Calculated properties

CaFeP₂Rh [No. 22], ordered, space group F222
functional: PET-OMat-S (machine-learned potential)
formation energy from the elements: -0.9 eV per atom

Mg2AlSi2 [Immm], -0.8% uniaxial strain along [010]
functional: v2-sregTM
average DOS within approximately ±0.2 eV of the Fermi level: 0.336 states/eV per atom

CdHg₃MgSe₅ [No. 44], at 3 GPa
functional: DFT-r2SCAN
volume per atom: 27 Å³/atom

monoclinic strontium aluminate, under biaxial strain of -1% in the (100) plane
functional: MACE-MPA-0+D3(BJ) (machine-learned potential)
energy relative to the unstrained structure: 1.042 meV atom⁻¹
avg. in-plane stress (+ = tension): -1.215 GPa

ZrTaSnS6 [Cm], +1% biaxial strain in the (001) plane, other dimensions held
functional: r2SCAN+D3(BJ)
mean NN distance: 2.503 Å
shortest Sn nearest-neighbour distance: 2.563 Å
longest Sn–X distance (X = first-shell neighbor): 2.638 Å

CuLa₂LiO₂S₂ [No. 115]
functional: DFT-r2SCAN
formation energy from the elements: -2.6 eV per atom

2H-niobium disulfide, initial structure trigonal prismatic 2H
functional: HISS
average DOS within approximately ±0.2 eV of the Fermi level: 0.748 states/eV per atom

WN (tungsten mononitride) [No. 186], under biaxial strain of -0.8% in the (0001) plane
functional: PET-OMAD-S (machine-learned potential)
volume per atom: 10 Å³/atom
measured: unstrained WN (P-6m2): volume = 10.23 Å³/atom (diffraction)

EuGe₃Ni [No. 107]
functional: DFT-PBEsol
unit-cell parameter a: 4.288 Å
cell parameter along the c axis: 9.711 Å
ρ_calc: 7.972 g/cc
mean NN distance: 2.480 Å
measured: a = 4.339, c = 9.887 Å (BaNiSn3 type, polycrystal)

CoPd [No. 221], lattice parameters set to CoNi values
functional: SCAN
calculated band-gap energy: 0.0 eV
measured: unstrained Pd0.5Co0.5 (alloy): band gap = 0 eV (metallic, no gap)

MnFe3Al4 [P4/mmm]
functional: DFT (LDA)
bulk modulus B0: 194 GPa

Ge₂Sb₂Se₅ [No. 164], P3̄m1 ordering, 43% unlike pairs
functional: MACE-MPA-0 (machine-learned potential)
remark: doubtful: it includes the strain energy of another functional's geometry
total energy minus that of the P3̄m1 configuration in which 29% of pairs are unlike: 16.39 meV atom⁻¹

VSe₂ (vanadium diselenide) [No. 164], AFM, alternating (0001) planes
functional: HSE06+D3(BJ)
largest single-site spin moment (m_max): 1.566 Bohr magnetons

Al₂Ni₃PdTa₂ [No. 156]
functional: DFT-r2SCAN
calculated band-gap energy: 0.0 eV

AlFeRu₂ [No. 225], (110) plane strained biaxially by +1.6%, remaining dimensions unchanged
functional: DFT-r2SCAN
remark: not the ground state
avg. in-plane stress (+ = tension): 8.189 GPa

Al₃Co₂ [No. 164], under biaxial strain of +2% in the (112̄0) plane
functional: rSCAN
average DOS within approximately ±0.2 eV of the Fermi level: 0.787 states/eV per atom